Calculated properties

[GGA-PBEsol] Zr7VFeNi7As8 (Pm): compression modulus = 177 GPa
[r2SCAN meta-GGA] Sc2Zr5GeSe14 (P-1): compression modulus = 33 GPa
[r2SCAN+rVV10] SnH6C2P2O6 (P63): compression modulus = 14 GPa
[r2SCAN meta-GGA] LiCa3CoO6 (R-3c): compression modulus = 123 GPa
[r2SCAN meta-GGA] Ir3Sb2Te9 (Cmcm): compression modulus = 35 GPa
[r2SCAN+rVV10] Cs2MgSnS4 (C2): compression modulus = 16 GPa
[GGA-PBEsol] TaNi2Be (P63/mmc): compression modulus = 215 GPa
[r2SCAN meta-GGA] Ir8Ge7B (Pm): compression modulus = 191 GPa
[r2SCAN+D3] CoSbSe (Pmn21): compression modulus = 116 GPa
[r2SCAN meta-GGA] TlSbO4 (P2/c): compression modulus = 136 GPa
[r2SCAN+rVV10] Ba7Ga2Bi (Cmc21): compression modulus = 17 GPa
[r2SCAN meta-GGA] CsSr2Nb3O10 (P4/mmm): compression modulus = 97 GPa
[r2SCAN meta-GGA] KY3Hf4Sb2Te2O24 (P-3): compression modulus = 94 GPa
[r2SCAN+rVV10] La3Sb2N (Pnma): compression modulus = 56 GPa
[r2SCAN meta-GGA] tetragonal InTe: compression modulus = 23 GPa [measured: bulk modulus = 28.7 GPa (high-pressure diffraction)]
[r2SCAN meta-GGA] BaLuHO2 (Imma): compression modulus = 95 GPa